compound  space group  case  method  remark  result  observed
(11-20) Sr2AsCl surface  R-3m, #166  4.5 Å slab  PBEsol  -  VBM depth below vacuum 3.59 eV  -
(100) Sr2Ca2SbBiO surface  I4mm, #107  7.1 Å slab  r²SCAN+rVV10  -  surface energy γ 1.12 J/m2  -
AuCu5Sn5Bi  P1  neutral Au interstitial, 24-atom cell, from the pure elements  rev-vdW-DF2  doubtful: it includes the strain energy of another functional's geometry  ΔE_f 0.66 eV  -
InGa2PAs2  P3m1  neutral As vacancy (next to 4 In), 36-atom cell  HSE06  -  theoretical occupied-unoccupied gap 0.000 eV  -
FePdP (iron palladium phosphide)  P4/nmm, #129  (100)-oriented surface, 9.0 Å slab  HSE06  -  average DOS within approximately ±0.2 eV of the Fermi level 0.180 states/eV per atom; spin polarization around the Fermi energy 9.68 %; largest single-site spin moment (m_max) 2.645 μ_B  -
ZrVAt6  P-31m, #162  neutral Zr-on-At antisite (Zr_At), supercell of 24 atoms  r²SCAN+D3(BJ)  -  mean outward displacement of first-shell atoms from the defect site -0.485 angstrom; largest displacement magnitude among host-lattice atoms 0.835 angstrom  -
SrSe2 (strontium selenide)  C2/c, #15  -  r²SCAN  -  theoretical maximum gap around the Fermi energy 0.894 eV; theoretical occupied-unoccupied gap 0.894 eV  -
Hf2Zr4AgAu intermetallic  P4/mmm, #123  -  r²SCAN+rVV10  -  average DOS within approximately ±0.4 eV of the Fermi level 0.825 states/eV per atom  -
rhombohedral KNbO3  R3m, #160  Br replacing O (Br_O), 1 out of 21  r²SCAN  -  lattice constant a 5.887 angstrom; length of lattice vector c 7.088 angstrom; mean distance between the dopant and its 2 nearest neighbours 2.636 angstrom; change in average atomic volume 5.040 %  -
Au3SnSb2 (gold tin antimonide)  I4/mmm, #139  Ga replacing Sn (Ga_Sn), 1 out of 5  PET-OMAD-S (machine-learned potential)  -  energy of substitution 0.13 eV  -
CsInBr3 (cesium indium bromide)  P-1, #2  (010)-oriented surface, 7.5 Å slab  TPSS  -  E_vac − E_CBM 2.72 eV  -
In4NP2As  Pm, #6  Sn replacing As (Sn_As), 1 out of 4  GAM  doubtful: it includes the strain energy of another functional's geometry  energy of substitution 1.75 eV  -
Hf3SiO8  P-43m, #215  Bi replacing Si (Bi_Si), 1 out of 4  HSE06  -  lattice constant a 5.050 angstrom; mean distance between the dopant and its 4 nearest neighbours 2.071 angstrom; change in average atomic volume 3.236 %  -
Cu3AsS4  Pmn2_1, #31  Ga replacing Cu (Ga_Cu) (site 1 of 2), 1 out of 12  r²SCAN  -  lattice constant a 7.395 angstrom; unit cell dimension b 6.440 angstrom; length of lattice vector c 6.201 angstrom; mean distance between the dopant and its 4 nearest neighbours 2.310 angstrom; change in average atomic volume 2.004 %  -
Nb2Se3  P3m1  sheet, 1 layer  HSE06+D3(BJ)  -  theoretical band gap 0.00 eV  bulk Nb2Se3 (P21/m): band gap 0 eV (a metal, no gap)
HfTi4C5 (hafnium titanium carbide)  I4/mmm, #139  (110)-oriented surface, 4.4 Å slab  PBEsol  -  theoretical band gap 0.00 eV  -
Hg3Zn5S4Te4  Pm, #6  neutral interstitial Hg (Hg_i), 32-site supercell, all Δμ = 0 relative to the elemental phases  r²SCAN+rVV10+SOC  doubtful: it includes the strain energy of another functional's geometry  ΔE_f 2.04 eV  -
CrPO4F  C2/c  Cl substituting for O (site 1 of 2), 1 in 16  CAM-B3LYP  doubtful  theoretical maximum gap around the Fermi energy 3.419 eV  -
Ba2CaReO6  I4/m  V substituting for Re, 1 in 4  PBEsol  -  lattice constant a 5.851 angstrom; length of lattice vector c 8.323 angstrom; mean distance between the dopant and its 6 nearest neighbours 1.898 angstrom; change in average atomic volume -0.798 %  -
TaFePt2 intermetallic  I4/mmm, #139  neutral Ta monovacancy (V_Ta), supercell of 36 atoms  PBEsol  -  average DOS within approximately ±0.4 eV of the Fermi level 0.642 states/eV per atom; spin polarization around the Fermi energy -41.25 %; total magnetic moment per cell 21.85 μ_B; largest single-site spin moment (m_max) 2.678 μ_B  -
Ag2Al intermetallic  C2/c, #15  (100)-oriented surface, 10.6 Å slab  HSE06  doubtful: it includes the strain energy of another functional's geometry  surface energy γ 0.97 J/m2  -
Ba2Ag4SbAs3  C222, #21  Pb replacing As (Pb_As) (5-fold site), 1 out of 9  HSE12s  -  average DOS within approximately ±0.4 eV of the Fermi level 0.294 states/eV per atom  -
Zr2TiAu  P4/mmm  neutral Zr-on-Ti antisite, 32-atom cell  PBEsol  -  average DOS within approximately ±0.4 eV of the Fermi level 0.862 states/eV per atom  -
Ti2ZnO (titanium zinc oxide)  Cmcm, #63  -  LDA  doubtful: it includes the strain energy of another functional's geometry  formation enthalpy -1.60 eV/atom  -
HgWO4 (mercury tungsten oxide)  C2/c, #15  Zn replacing Hg (Zn_Hg), 1 out of 4  PBEsol  -  energy of substitution -1.74 eV  -
Nb2WCrC2  P4mm  (110) surface, 8.9 Å film  PBEsol  -  work function Φ 4.51 eV  -
Sr2Pd4ZnSi3 (strontium palladium zinc silicide)  P-4m2, #115  Bi replacing Si (Bi_Si) (4-fold site), 1 out of 12  HISS  -  average DOS within approximately ±0.4 eV of the Fermi level 0.351 states/eV per atom  -
Y8Co3CuS4 (yttrium cobalt copper sulfide)  Cm, #8  -  PBEsol+DMFT  -  largest screened d-shell local moment in the paramagnetic phase 0.259 μ_B; maximum equal-time d-shell moment 1.476 μ_B; effective mass enhancement 1.219  -
BaSr3Sb4H4  P1, #1  -  LDA  doubtful: it includes the strain energy of another functional's geometry  alloy formation enthalpy from the P1 parent compounds BaSbH and SrSbH 4.646 meV/atom  -
Sn3Si5Ge8  Pm  Ga substituting for Si (site 3 of 5), 1 in 10  r²SCAN  -  energy of substitution -0.20 eV  -
La3Al2I2 (lanthanum aluminum iodide)  P-1, #2  neutral Al-on-I antisite (Al_I) (next to 1 I and 4 La), 28-site supercell, all Δμ = 0 relative to the elemental phases  PBEsol  -  ΔE_f 3.83 eV  -
NbFe2In  Fm-3m  (110) surface, 4.3 Å film  HISS  -  theoretical band gap 0.00 eV  -